Computed values

PBE+U run on Mg2FeAs2O8 (P21/c, monoclinic) finished: a-axis length = 5.388 Å, unit-cell parameter b = 8.528 Å, lattice parameter c = 9.210 Å, β (conventional cell) = 120.2 °
GGA-PBE run on GeSc2SeTe3 (Imm2, orthorhombic) finished: a-axis length = 5.812 Å, unit-cell parameter b = 5.890 Å, lattice parameter c = 11.50 Å, density = 5.267 g/cm3, average nearest-neighbor distance = 2.783 Å, shortest Se–X distance (X in the first shell) = 2.582 Å
r²SCAN run on Ti2MoN3 (Immm, orthorhombic), external pressure of 4 GPa finished: a-axis length = 2.970 Å, unit-cell parameter b = 4.248 Å, lattice parameter c = 9.116 Å, density = 6.749 g/cm3, average nearest-neighbor distance = 2.094 Å, shortest Ti–X distance (X in the first shell) = 2.071 Å
r²SCAN run on CaCu5-type SrCu5, biaxially strained by +3% in the (0001) plane finished: a-axis length = 5.401 Å, lattice parameter c = 3.866 Å, density = 6.891 g/cm3, average nearest-neighbor distance = 2.589 Å, shortest Cu–X distance (X in the first shell) = 2.484 Å, maximum first-shell Cu–neighbour separation r_max = 2.701 Å [experiment: unstrained SrCu5 (P6/mmm): a = 5.261, c = 4.058 Å (diffraction)]
GGA-PBEsol run on Li2CuBr3 (P-3m1, trigonal) finished: a-axis length = 3.811 Å, lattice parameter c = 9.212 Å, density = 4.545 g/cm3, average nearest-neighbor distance = 2.667 Å
GGA-PBEsol run on ordered Ge0.25Si0.75O2 (Cmmm, orthorhombic) finished: a-axis length = 5.987 Å, unit-cell parameter b = 6.033 Å, lattice parameter c = 5.474 Å, density = 4.785 g/cm3, average nearest-neighbor distance = 1.783 Å
GGA-PBE run on MgCo2Sn2S2 (C2/m), -1.5% biaxial strain in the (001) plane finished: a-axis length = 9.276 Å, unit-cell parameter b = 5.590 Å, lattice parameter c = 5.596 Å, density = 6.056 g/cm3, average nearest-neighbor distance = 2.405 Å, shortest Sn–X distance (X in the first shell) = 2.708 Å
GGA-PBEsol run on Ge3Si2C (P3m1), +2% biaxial strain in the (11-20) plane finished: a-axis length = 3.760 Å, lattice parameter c = 9.330 Å, density = 4.225 g/cm3, average nearest-neighbor distance = 2.177 Å, shortest Si–X distance (X in the first shell) = 1.906 Å, maximum first-shell Si–neighbour separation r_max = 2.452 Å
GGA-PBE run on Sr2TlAsI2 (P-6m2, hexagonal), biaxially strained by +0.75% in the (0001) plane finished: a-axis length = 4.601 Å, lattice parameter c = 12.92 Å, density = 4.968 g/cm3, average nearest-neighbor distance = 3.354 Å, shortest Sr–X distance (X in the first shell) = 3.162 Å, maximum first-shell Sr–neighbour separation r_max = 3.575 Å
GGA-PBE run on Ce2Pt2CdPb (Cm, monoclinic), biaxially strained by +1.5% in the (001) plane finished: a-axis length = 12.50 Å, unit-cell parameter b = 4.602 Å, lattice parameter c = 5.332 Å, density = 10.86 g/cm3, average nearest-neighbor distance = 2.841 Å, shortest Ce–X distance (X in the first shell) = 2.796 Å
PBE+D3(BJ) run on WMo3S4Se4 (P3m1, trigonal), biaxially strained by +1.2% in the (0001) plane finished: a-axis length = 3.251 Å, lattice parameter c = 24.75 Å, density = 6.715 g/cm3, average nearest-neighbor distance = 2.464 Å, shortest Mo–X distance (X in the first shell) = 2.414 Å, maximum first-shell Mo–neighbour separation r_max = 2.530 Å
r²SCAN run on TiPtSiGe (Pmn21, orthorhombic), +3% [100] uniaxial strain finished: a-axis length = 3.706 Å, unit-cell parameter b = 5.527 Å, lattice parameter c = 6.283 Å, density = 8.867 g/cm3, average nearest-neighbor distance = 2.554 Å, shortest Ge–X distance (X in the first shell) = 2.561 Å
PBE+D3(BJ) run on B2NP (P3m1, trigonal), external pressure of 4 GPa finished: a-axis length = 2.669 Å, lattice parameter c = 17.97 Å, density = 2.992 g/cm3, average nearest-neighbor distance = 1.677 Å, shortest B–X distance (X in the first shell) = 1.527 Å, maximum first-shell B–neighbour separation r_max = 1.892 Å
GGA-PBE run on BiRuO3 (R3c, rhombohedral) finished: a-axis length = 5.795 Å, lattice parameter c = 12.74 Å, density = 9.628 g/cm3, average nearest-neighbor distance = 2.129 Å, shortest O–X distance (X in the first shell) = 2.066 Å, maximum first-shell O–neighbour separation r_max = 2.078 Å
GGA-PBEsol run on Cu2CdSnO4 (P-3m1, trigonal), -3% [1-100] uniaxial strain finished: a-axis length = 3.342 Å, lattice parameter c = 11.59 Å, density = 6.138 g/cm3, average nearest-neighbor distance = 1.895 Å, shortest Sn–X distance (X in the first shell) = 2.188 Å, maximum first-shell Sn–neighbour separation r_max = 2.215 Å
r²SCAN run on SnGe (R-3m), +3% biaxial strain in the (0001) plane finished: a-axis length = 4.463 Å, lattice parameter c = 21.18 Å, density = 5.218 g/cm3, average nearest-neighbor distance = 2.657 Å, shortest Sn–X distance (X in the first shell) = 2.657 Å, maximum first-shell Sn–neighbour separation r_max = 2.787 Å